Computed values

Q: What does WC give for intermetallic MoGa₂Al in I4/mmm?
A: The mean atomic volume is 14.9 A^3/atom.

Q: What does DFT-HSE06 give for stannite Cu₂HgSnSe₄ in I4̄2m?
A: The mean atomic volume is 24.9 A^3/atom.
As measured, Cu2HgSnSe4 (I-42m) has a volume of 24.25 Å³/atom (diffraction).

Q: What does rigid-ion Morse (force field) give for TiSiO₄ in I4̄ (+1% equibiaxial strain in (001))?
A: The mean atomic volume is 20.1 A^3/atom.

Task: estimate the vdW-DF result for the magnesium tin selenide Mg₃SnSe₄ in P4/mmm.
Answer: mean atomic volume 24.5 A^3/atom